{"compound": "trigonal KYbAu2Sb2", "space_group": "P-3m1", "method": "r2SCAN+rVV10", "volume [Å³ per atom]": 27.7}
{"compound": "AgCdI3", "space_group": "Cc", "method": "hybrid DFT (HSE06)", "volume [Å³ per atom]": 41.3}
{"compound": "hexagonal PaRhP", "space_group": "P-6m2", "method": "DFT (r2SCAN)", "volume [Å³ per atom]": 18.1}
{"compound": "cubic CsTaF6", "space_group": "Ia-3", "method": "DFT (r2SCAN)", "volume [Å³ per atom]": 20.4}
{"compound": "Mg(IO3)2", "space_group": "P3", "method": "r2SCAN+rVV10", "volume [Å³ per atom]": 13.9}
{"compound": "monoclinic In2Se3", "space_group": "P21/m", "method": "DFT (r2SCAN)", "volume [Å³ per atom]": 29.0, "expt.": "In2Se3 (R-3m): volume = 27.85 Å³/atom (diffraction)"}
{"compound": "CaMg2GaN3", "space_group": "R3m", "method": "DFT (r2SCAN)", "volume [Å³ per atom]": 12.8}
{"compound": "hexagonal ZrNbInC", "space_group": "P-6m2", "method": "DFT (r2SCAN)", "volume [Å³ per atom]": 16.9}
{"compound": "LiBaAlF6", "space_group": "F-43m", "method": "DFT (r2SCAN)", "volume [Å³ per atom]": 13.2, "expt.": "LiBaAlF6 (P21/c): volume = 12.84 Å³/atom (296 K, diffraction)"}
{"compound": "monoclinic YBi2O3Cl3", "space_group": "P21/m", "method": "r2SCAN+D4", "volume [Å³ per atom]": 18.4}
{"compound": "tetragonal Hf2ReSi2", "space_group": "P4/mbm", "method": "DFT (r2SCAN)", "volume [Å³ per atom]": 16.2}
{"compound": "tetragonal Cs2SrI4", "space_group": "I4/mmm", "method": "r2SCAN+rVV10", "volume [Å³ per atom]": 44.4}
{"compound": "trigonal Ag2ZrCl6", "space_group": "P-31m", "method": "DFT (r2SCAN)", "volume [Å³ per atom]": 24.4}
{"compound": "orthorhombic SrO2", "space_group": "Pnma", "method": "r2SCAN+rVV10", "volume [Å³ per atom]": 14.8, "expt.": "SrO2 (I4/mmm): volume = 13.76 Å³/atom (diffraction)"}
{"compound": "orthorhombic TiIrGe", "space_group": "Pnma", "method": "DFT (r2SCAN)", "volume [Å³ per atom]": 15.2}
{"compound": "KSn2Cl5", "space_group": "I4/mcm", "method": "r2SCAN+rVV10", "volume [Å³ per atom]": 26.9}